When F6PtZn [R-3] is calculated with r²SCAN, the V/N is 12.3 Å3/atom. Measurements on F6PtZn (R-3) find a volume of 12.37 Å³/atom (diffraction).
When GeO2 [Ama2] is calculated with PBEsol, the V/N is 16.4 Å3/atom. When GeO2 (P42/mnm) is measured, the volume is 9.21 Å³/atom (diffraction).
When Sc4IrCo [P4/mmm] is calculated with PBEsol, the V/N is 18.9 Å3/atom.
We ran r²SCAN on Ag2SmZn [C2/c] and found that its V/N is 21.4 Å3/atom.
We ran PBEsol on LuN2Y [P-3m1] (P = 16 GPa) and found that its V/N is 12.6 Å3/atom.
We ran rev-vdW-DF2 on S6SnV2 [C2/m] (FM) and found that its V/N is 19.3 Å3/atom.
When C40 chromium disilicide [P6_222] (uniaxially strained by -1% along [11-20]) is calculated with HSE06, the V/N is 11.3 Å3/atom. Experimentally, unstrained CrSi2 (P6422) has a volume of 12.02 Å³/atom (diffraction).
When ordered Hf0.25Ti0.75O2 [C2/m] is calculated with PBEsol, the V/N is 10.8 Å3/atom.
We ran rev-vdW-DF2 on InAs7O12 [P1] and found that its V/N is 14.7 Å3/atom.
When NiAgCuAl [Pmmm] is calculated with PBEsol, the V/N is 13.0 Å3/atom.
When Cd2MgS6Zn3 [P3m1] (P3m1 ordering, 21% unlike pairs) is calculated with PET-MAD-S 1.6+D3(BJ) (machine-learned potential), the V/N is 21.6 Å3/atom.
When CaSiZn [P-6m2] is calculated with SCAN+rVV10, the V/N is 21.1 Å3/atom.
We ran LDA on AgCu2H4Rb [F-43m] and found that its V/N is 12.2 Å3/atom.
When hexalithium uranate [R-3m] (uniaxially strained by +3% along [1-100]) is calculated with MACE-MPA-0 (machine-learned potential), the V/N is 12.1 Å3/atom. Experiment gives unstrained Li6UO6 (R-3m) a volume of 11.35 Å³/atom (diffraction).
We ran PBEsol on Hf2O8SiZr [P-42m] and found that its V/N is 10.3 Å3/atom.
We ran GAM on Cu2N2Ti [P-3m1] and found that its V/N is 10.9 Å3/atom.